Simulation summary

trigonal S1 Se3 Ti2 [P3m1, #156]; PBE+D3(BJ); volume per atom: 20.4 Å3/atom
MgO [Fm-3m]; r2SCAN; volume per atom: 9.2 Å3/atom [observed: volume 9.34 Å³/atom (296 K, diffraction)]
4H diamond (C) [P63/mmc], +1.6% uniaxial strain along [0001]; Tersoff (force field); volume per atom: 5.8 Å3/atom [observed: unstrained C (Fd-3m): volume 5.67 Å³/atom (diffraction)]
trigonal Ge2 Sb1 Sc1 Te5 [P3m1, #156]; rev-vdW-DF2; volume per atom: 29.1 Å3/atom